- Sc2Pd3Sn2 (space group R3m, No. 160): r2SCAN+D3(BJ) D(E) averaged from about 0.2 eV below to about 0.2 eV above EF 0.633 states/eV per atom
- TaMoSi4C6 (space group P3m1, No. 156): RPA@r2SCAN ΔEf 0.04 eV per atom
- LaRuAs2 (space group R-3m, No. 166): PBEsol+DMFT maximum PM-phase persistent d-shell moment 0.152 μB, largest instantaneous d-electron local moment 1.450 μB, mass enhancement m*/m 1.118
- ZnIn2SnO6 (space group R3, No. 146): r2SCAN meta-GGA calculated minimum vertical band gap 1.955 eV
- Ta2Se (space group P4/nmm, No. 129), -1.6% [110] uniaxial strain: r2SCAN+D3(BJ) D(E) averaged from about 0.2 eV below to about 0.2 eV above EF 0.613 states/eV per atom, total energy per atom referenced to zero strain 4.291 meV/atom, uniaxial tensile stress (negative in compression) -4.450 GPa
- LuZnGa3 (space group I4mm, No. 107), same cell size and shape as LaZnGa3: DFT (PBEsol) D(E) averaged from about 0.2 eV below to about 0.2 eV above EF 0.298 states/eV per atom, ħω_p (directional average) 5.243 eV, ħω_p,ab 5.538 eV, bulk resistivity × MFP, directional mean 15.67 10⁻¹⁶ Ω m², product of resistivity and electron mean free path in the ab plane 14.63 10⁻¹⁶ Ω m², ρ0 × λ (∥ c) 18.26 10⁻¹⁶ Ω m²
- ordered Ga0.25Al0.75As0.75Sb0.25 (space group Pmm2, No. 25): mBJ (remark: doubtful) me* 0.20 m0
- NbRh (space group P4/mmm, No. 123), under biaxial strain of +1.6% in the (100) plane: SevenNet-l3i5 (machine-learned potential) lowest Γ-point phonon frequency excluding acoustic modes (imaginary reported as negative) 73.57 cm^-1
- NaCdP (space group P63/mmc, No. 194): GAM ΔEf -0.05 eV per atom
- lithium orthoniobate (Li3NbO4) (space group I4/mmm, No. 139), under 4.5 GPa pressure: DFT (PBEsol) volume 8.5 Å³ per atom; vs observed: Li3NbO4 (C2/m) at ambient pressure: volume 9.48 Å³/atom (300 K, diffraction)
- zinc-blende nickel mononitride: r2SCAN meta-GGA (remark: without LO-TO splitting) highest-frequency Γ mode without LO–TO splitting 548 cm^-1
- InGeSbI6 (space group P312, No. 149): TASK me* 0.57 m0
- HfV2InC (space group P4/mmm, No. 123): r2SCAN+SOC D(E) averaged from about 0.4 eV below to about 0.4 eV above EF 0.787 states/eV per atom
- zinc-blende BP (space group F-43m), -2.4% uniaxial strain along [001]: r2SCANh calculated minimum vertical band gap 3.961 eV, total energy per atom referenced to zero strain 7.372 meV/atom, uniaxial tensile stress (negative in compression) -8.277 GPa; vs observed: BP (F-43m): smallest direct gap 4.25 eV (film, photo- and electroreflectance)
- LaLu3O6 (space group Pmn21, No. 31), under biaxial strain of +1% in the (100) plane: r2SCAN meta-GGA distance from O to its farthest first-shell neighbor 2.989 Å, out-of-plane strain normal to (100) -0.587 %
- Ta2VC (space group P63/mmc, No. 194), same cell size and shape as Ta2AlC: r2SCAN meta-GGA magnetic moment 0.51 μB/atom
- ordered Ta0.5Nb0.5As0.5Sb0.5 (space group Pc, No. 7): PET-OMAD-S (machine-learned potential) lowest Γ-point phonon frequency excluding acoustic modes (imaginary reported as negative) 77.93 cm^-1
- BeCu2SnSe3S (space group P1, No. 1): DFT (PBEsol) (remark: doubtful: the gap is so narrow that the bands may be inverted) mh* (harmonic average over directions) 0.307 m0
- RhCu2Al4 (space group I4/mmm, No. 139): MACE-MPA-0 (machine-learned potential) (remark: without LO-TO splitting) highest-frequency Γ mode without LO–TO splitting 345 cm^-1
- Y2SiBr2 (space group R-3m, No. 166): DFT-LDA ΔEf -1.67 eV per atom
- RbC (space group P-62m, No. 189): DFT (PBEsol) (remark: without LO-TO splitting) highest-frequency Γ mode without LO–TO splitting 1846 cm^-1
- Rb2PdF3Cl (space group Amm2, No. 38): DFT (PBEsol) (remark: doubtful) me* 2.03 m0
- YSc2In2N5 (space group Imm2, No. 44): rev-vdW-DF2 (remark: doubtful: it includes the strain energy of another functional's geometry) ΔEf -1.14 eV per atom
- In3GaTe2SeS (space group Cm), +4.5% shear strain between [001] and [010]: optB88-vdW calculated band-gap energy 0.42 eV